Q: What does HSE06 give for GdY3Lu4O12 in Pm?
A: The computed bandgap energy is 6.15 eV.

Q: What does vdW-DF-cx give for GeSn3S6Te2 in P3m1 (+2.25% shear strain between [11-20] and [1-100])?
A: The computed bandgap energy is 0.00 eV.

Q: What does PBEsol give for beta-Cr2N in P-31m (+2% uniaxial strain along [1-100])?
A: The computed bandgap energy is 0.00 eV.
In experiments on unstrained Cr2N (P-31m), the band gap is 0 eV (metallic, no gap).

Q: What does revTPSS give for SnBiS in No. 12?
A: The computed bandgap energy is 0.00 eV.

Q: What does r2SCAN give for Ba₃SnS₄ in No. 25?
A: The computed bandgap energy is 1.08 eV.

Task: estimate the HSE06 result for PtCoO₂ delafossite.
Answer: computed bandgap energy 0.00 eV
In experiments on it, the band gap is 0 eV (delafossite 3R, metallic, no gap).

Q: What does M08-HX give for Sb₂O₃ in No. 186?
A: The computed bandgap energy is 4.04 eV.
Experimentally, Sb2O3 (senarmontite, Fd-3m) has a band gap of 4.2 eV.

Task: estimate the OFR2 result for TiNi4Au in F-43m (at 7.5 GPa).
Answer: computed bandgap energy 0.00 eV

Task: estimate the HSE06 result for PbBiAsSe5 in P-1.
Answer: computed bandgap energy 1.54 eV

Task: estimate the rMGGAC result for BAs in No. 136.
Answer: computed bandgap energy 1.12 eV
Measurements on BAs (cubic (zinc blende), F-43m) find a band gap of 1.82 eV (single crystal, 300 K, UV-visible absorption).

Task: estimate the revM11 result for SrMgSi in Pnma (+1% uniaxial strain along [100]).
Answer: computed bandgap energy 4.33 eV

Task: estimate the HSE06 result for FeB in No. 187 ([1-100] axis strained uniaxially by +0.75%).
Answer: computed bandgap energy 0.00 eV
As measured, unstrained FeB (Pnma) has a band gap of 0 eV (a metal, no gap).

Task: estimate the r2SCAN+rVV10 result for Ac₂SeTeF₂ in No. 164.
Answer: computed bandgap energy 1.89 eV

Task: estimate the SG4 result for InAu₂Sb in No. 11.
Answer: computed bandgap energy 0.00 eV

Q: What does r2SCAN give for Ni2CuIn4 in R-3m (on the lattice of Ni2AuIn4)?
A: The computed bandgap energy is 0.00 eV.

Task: estimate the r2SCAN result for gamma-Bi₂Sn₂O₇ ((110) biaxial strain, ε = -1%).
Answer: computed bandgap energy 3.12 eV
Experiment gives unstrained Bi2Sn2O7 (phase not stated) an optical gap of 2.75 eV (Tauc plot, hydrothermal powder, UV-vis diffuse reflectance).

Q: What does r2SCAN give for Ag4Au4Al in Cm?
A: The computed bandgap energy is 0.00 eV.

Q: What does PBEsol give for MgTiBr₆ in No. 148?
A: The computed bandgap energy is 1.15 eV.

Task: estimate the HSE06 result for SrAu₂GeO₄ in No. 23 ([010] axis strained uniaxially by -1%).
Answer: computed bandgap energy 1.42 eV

Task: estimate the HSE06+D3 result for CClN in Pmmn.
Answer: computed bandgap energy 7.44 eV

Task: estimate the HSE03 result for TiAgCu₂ in No. 25.
Answer: computed bandgap energy 0.00 eV

Q: What does HSE06 give for RhSbS in Pmn21?
A: The computed bandgap energy is 0.59 eV.

Task: estimate the HSE06 result for TaTiNbW₄Cr in No. 166 (R-3m chemical order, 100% hetero-pairs).
Answer: computed bandgap energy 0.00 eV

Task: estimate the PBE0-1/3 result for Cs₂ZnSi in No. 63.
Answer: computed bandgap energy 1.95 eV

Q: What does GW (G0W0 from r2SCAN) give for Cd₆ZrO₈ in No. 225 (at 2 GPa)?
A: The computed bandgap energy is 1.34 eV.

Q: What does HSEsol give for HgZnSeTe in R3m?
A: The computed bandgap energy is 0.53 eV.

Q: What does WC give for CoPd₂ in No. 71 ((001) biaxial strain, ε = +2.25%)?
A: The computed bandgap energy is 0.00 eV.

Task: estimate the HSE06 result for Na₂BiSbO₄ in No. 5.
Answer: computed bandgap energy 2.03 eV

Q: What does LDA give for tetragonal CaTiO₃ perovskite ([100] axis strained uniaxially by +1.6%)?
A: The computed bandgap energy is 2.21 eV.
Experiment gives unstrained CaTiO3 (Pnma) a band gap of 3.62 eV.

Q: What does v2-sregTM give for Co₃AuAl₄ in No. 156?
A: The computed bandgap energy is 0.00 eV.

Q: What does SCAN+rVV10 give for SbPTe in No. 129?
A: The computed bandgap energy is 0.00 eV.

Task: estimate the HSE06 result for CoPt3Ni2Si3 in Imm2 (+1.5% uniaxial strain along [001], other dimensions held).
Answer: computed bandgap energy 0.00 eV